First-principles data

monoclinic Sn3GeSi2N8 (#6), -1.2% biaxial strain parallel to (001) | PBEsol | a-axis lattice constant: 8.134 angstrom | unit-cell parameter b: 3.138 angstrom | length of lattice vector c: 8.290 angstrom | theoretical density: 5.356 g cm⁻³ | average nearest-neighbor distance ⟨d_NN⟩: 1.839 angstrom | d_min(Sn–first shell): 1.986 angstrom
ilmenite-type MnSnO3 (R-3), at 12 GPa | PBEsol | a-axis lattice constant: 5.287 angstrom | length of lattice vector c: 13.84 angstrom | theoretical density: 6.590 g cm⁻³ | average nearest-neighbor distance ⟨d_NN⟩: 2.023 angstrom | d_min(Mn–first shell): 2.048 angstrom | longest center-to-vertex distance in the Mn coordination polyhedron: 2.247 angstrom [measured: MnSnO3 (R-3) at ambient pressure: a = 5.359, c = 14.505 Å (diffraction)]
Ge2SiC (P-6m2) | rev-vdW-DF2 | a-axis lattice constant: 3.695 angstrom | length of lattice vector c: 6.975 angstrom | theoretical density: 3.732 g cm⁻³ | average nearest-neighbor distance ⟨d_NN⟩: 2.133 angstrom
monoclinic ordered Na0.25Li1.75O (#8) | PBEsol | a-axis lattice constant: 11.40 angstrom | unit-cell parameter b: 3.301 angstrom | length of lattice vector c: 5.795 angstrom | theoretical density: 2.098 g cm⁻³ | average nearest-neighbor distance ⟨d_NN⟩: 1.948 angstrom | lattice parameter β (conventional cell): 100.2 degrees
Ta3Si (P42/n), -0.8% uniaxial strain along [001] | r2SCAN | a-axis lattice constant: 10.19 angstrom | length of lattice vector c: 5.150 angstrom | theoretical density: 14.17 g cm⁻³ | average nearest-neighbor distance ⟨d_NN⟩: 2.573 angstrom | d_min(Ta–first shell): 2.564 angstrom | longest center-to-vertex distance in the Ta coordination polyhedron: 3.208 angstrom [measured: unstrained Ta3Si (PTi3 type, P42/n): a = 10.193, c = 5.175 Å, density 14.11 g/cm³]
MgCo6Ge3Si3 (P-6m2), +2.4% biaxial strain in the (0001) plane | PBE | a-axis lattice constant: 5.114 angstrom | length of lattice vector c: 7.467 angstrom | theoretical density: 6.677 g cm⁻³ | average nearest-neighbor distance ⟨d_NN⟩: 2.381 angstrom | d_min(Ge–first shell): 2.417 angstrom | longest center-to-vertex distance in the Ge coordination polyhedron: 2.649 angstrom
Cs2PbHgBr6 (P4/mmm), at 3 GPa | PBE | a-axis lattice constant: 5.662 angstrom | length of lattice vector c: 11.14 angstrom | theoretical density: 5.361 g cm⁻³ | average nearest-neighbor distance ⟨d_NN⟩: 2.996 angstrom | d_min(Pb–first shell): 2.831 angstrom | longest center-to-vertex distance in the Pb coordination polyhedron: 2.882 angstrom
monoclinic ordered Zr0.5Ti0.5C (#12) | PBEsol | a-axis lattice constant: 10.55 angstrom | unit-cell parameter b: 3.186 angstrom | length of lattice vector c: 5.503 angstrom | theoretical density: 5.948 g cm⁻³ | average nearest-neighbor distance ⟨d_NN⟩: 2.215 angstrom | lattice parameter β (conventional cell): 99.86 degrees
Fe2PtPdNi8 (P2/m), +2% biaxial strain in the (001) plane | PBE | a-axis lattice constant: 5.252 angstrom | unit-cell parameter b: 3.676 angstrom | length of lattice vector c: 8.005 angstrom | theoretical density: 10.02 g cm⁻³ | average nearest-neighbor distance ⟨d_NN⟩: 2.510 angstrom | d_min(Ni–first shell): 2.486 angstrom
orthorhombic SbVTe4 (#31), -3% biaxial strain parallel to (001) | PBE+D3(BJ) | a-axis lattice constant: 3.499 angstrom | unit-cell parameter b: 6.250 angstrom | length of lattice vector c: 14.18 angstrom | theoretical density: 7.315 g cm⁻³ | average nearest-neighbor distance ⟨d_NN⟩: 2.770 angstrom | d_min(Te–first shell): 2.709 angstrom
orthorhombic CoNiGeSi (#26), [100] axis strained uniaxially by +1.5% | PBE | a-axis lattice constant: 3.321 angstrom | unit-cell parameter b: 5.874 angstrom | length of lattice vector c: 5.244 angstrom | theoretical density: 7.088 g cm⁻³ | average nearest-neighbor distance ⟨d_NN⟩: 2.309 angstrom | d_min(Ni–first shell): 2.292 angstrom
rhombohedral FeVO3 (#161) | r2SCAN | a-axis lattice constant: 5.049 angstrom | length of lattice vector c: 13.58 angstrom | theoretical density: 5.143 g cm⁻³ | average nearest-neighbor distance ⟨d_NN⟩: 1.946 angstrom | d_min(Fe–first shell): 1.990 angstrom | longest center-to-vertex distance in the Fe coordination polyhedron: 2.156 angstrom
monoclinic AgBiO2 (#12) | PBEsol | a-axis lattice constant: 12.39 angstrom | unit-cell parameter b: 3.540 angstrom | length of lattice vector c: 6.614 angstrom | theoretical density: 8.068 g cm⁻³ | average nearest-neighbor distance ⟨d_NN⟩: 2.066 angstrom | lattice parameter β (conventional cell): 98.29 degrees
tetragonal Pb2ZrSnO6 (#123) | PBE | a-axis lattice constant: 4.172 angstrom | length of lattice vector c: 8.257 angstrom | theoretical density: 8.323 g cm⁻³ | average nearest-neighbor distance ⟨d_NN⟩: 2.237 angstrom | shortest interatomic distance involving Pb: 2.911 angstrom
cubic indium (#221) | PBE | a-axis lattice constant: 3.069 angstrom | theoretical density: 6.596 g cm⁻³ | average nearest-neighbor distance ⟨d_NN⟩: 3.069 angstrom | shortest interatomic distance involving In: 3.069 angstrom [measured: In (distorted ccp, I4/mmm): density 7.31 g/cm³]
monoclinic Rb6FeNiO5 (#8) | PBE+U | a-axis lattice constant: 7.192 angstrom | unit-cell parameter b: 12.03 angstrom | length of lattice vector c: 6.994 angstrom | lattice parameter β (conventional cell): 93.50 degrees